Calculated properties

With DFT (r2SCAN), we obtain for TaTe<sub>4</sub> [P4/mcc, #124] a cell length a of 6.617 Å, a lattice constant c of 6.919 Å, a mass per unit volume of 7.579 g cm⁻³, an average distance from each atom to its closest neighbor of 2.892 Å and a min. internuclear distance of 2.892 Å. Experiment gives TaTe4 (P4/mcc) a = 6.51, c = 6.81 Å (powder X-ray diffraction).
Calculations on Al on the Pt site in PtSeTe [P3m1, #156] (1/9 substitution) with rev-vdW-DF2 yield a cell length a of 3.917 Å, a lattice constant c of 5.168 Å, an average bond length at the dopant site (6 nearest neighbors) of 2.649 Å and a per-atom volume change ΔV/V<sub>0</sub> of 1.003 %.
With DFT-PBE, we obtain for Al substituting for Si in Zr2SnSiO8 [I-4m2] (1 in 4) a cell length a of 6.782 Å, a lattice constant c of 6.535 Å, an average bond length at the dopant site (4 nearest neighbors) of 1.765 Å and a per-atom volume change ΔV/V<sub>0</sub> of 0.871 %.
With DFT-PBEsol, we obtain for Sn substituting for Al in Ga3AlAs4 [I222] (under +0.5% of biaxial strain in the (100) plane, 1 in 4) a cell length a of 5.756 Å, a b of 5.717 Å, a lattice constant c of 11.44 Å, an average bond length at the dopant site (4 nearest neighbors) of 2.627 Å and a per-atom volume change ΔV/V<sub>0</sub> of 1.601 %.
Calculations on Hf on the Sc site in TaScSrBaO<sub>6</sub> [F-43m, #216] (1/4 substitution) with DFT-PBEsol yield a cell length a of 8.157 Å, an average bond length at the dopant site (6 nearest neighbors) of 2.070 Å and a per-atom volume change ΔV/V<sub>0</sub> of 0.496 %.
With DFT-PBE, we obtain for Mg on the Cu site in CuAgS [Pnma, #62] (1/8 substitution) a cell length a of 8.734 Å, a b of 3.989 Å, a lattice constant c of 6.677 Å, an average bond length at the dopant site (3 nearest neighbors) of 2.436 Å and a per-atom volume change ΔV/V<sub>0</sub> of 4.419 %.
With DFT-PBE, we obtain for RuFe2 [Fmmm] a cell length a of 2.875 Å, a b of 4.279 Å, a lattice constant c of 12.47 Å, a mass per unit volume of 9.215 g cm⁻³, an average distance from each atom to its closest neighbor of 2.487 Å and a min. internuclear distance of 2.447 Å.
Calculations on ordered RuGe<sub>0.25</sub>Sn<sub>0.75</sub> [R3, #146] with DFT-PBEsol yield a cell length a of 7.229 Å, a lattice constant c of 8.592 Å, a mass per unit volume of 10.67 g cm⁻³, an average distance from each atom to its closest neighbor of 2.559 Å and an average nearest-neighbor distance around Ru (CN = 13) of 2.896 Å.
Calculations on C on the N site in Hf<sub>2</sub>NP [R-3m, #166] (25% C doping) with DFT-PBE yield a cell length a of 3.408 Å, a lattice constant c of 17.67 Å, an average bond length at the dopant site (6 nearest neighbors) of 2.300 Å and a per-atom volume change ΔV/V<sub>0</sub> of 0.780 %.
Calculations on C on the N site in 2H-AlN (2.78% C doping) with DFT-PBEsol yield a cell length a of 3.124 Å, a lattice constant c of 4.975 Å, an average bond length at the dopant site (4 nearest neighbors) of 1.955 Å and a per-atom volume change ΔV/V<sub>0</sub> of 0.498 %.
Calculations on Ta on the La site (5-fold site) in BiLa<sub>2</sub> [I4/mmm, #139] (1/20 substitution) with DFT-PBE yield a cell length a of 4.667 Å, a lattice constant c of 18.43 Å, an average bond length at the dopant site (5 nearest neighbors) of 3.199 Å and a per-atom volume change ΔV/V<sub>0</sub> of -2.876 %.
Calculations on B on the C site (next to 3 Mo and 3 Zr) in MoZr<sub>3</sub>C<sub>4</sub> [R-3m, #166] (6.25% B doping) with DFT (r2SCAN) yield a cell length a of 3.269 Å, a lattice constant c of 32.04 Å, an average bond length at the dopant site (6 nearest neighbors) of 2.318 Å and a per-atom volume change ΔV/V<sub>0</sub> of 0.506 %.
With DFT-PBE, we obtain for P on the O site (next to 1 Cd and 3 Zn) in Zn<sub>3</sub>CdMgO<sub>5</sub> [R3m, #160] (5% P doping) a cell length a of 3.343 Å, a lattice constant c of 41.88 Å, an average bond length at the dopant site (4 nearest neighbors) of 2.330 Å and a per-atom volume change ΔV/V<sub>0</sub> of 2.438 %.
With DFT (r2SCAN), we obtain for GaKF<sub>4</sub> [I-4m2, #119] a cell length a of 7.358 Å and a lattice constant c of 3.457 Å.
With DFT (r2SCAN), we obtain for C on the B site (site 2 of 3) in ω-WB<sub>2</sub> (3.12% C doping) a cell length a of 3.002 Å, a lattice constant c of 14.04 Å, an average bond length at the dopant site (3 nearest neighbors) of 1.685 Å and a per-atom volume change ΔV/V<sub>0</sub> of -0.248 %.
With PBE+D3(BJ), we obtain for SnZrS<sub>4</sub> [P2/m, #10] a cell length a of 5.725 Å, a b of 3.642 Å, a lattice constant c of 6.409 Å and a conventional unit-cell parameter β of 91.97 degrees.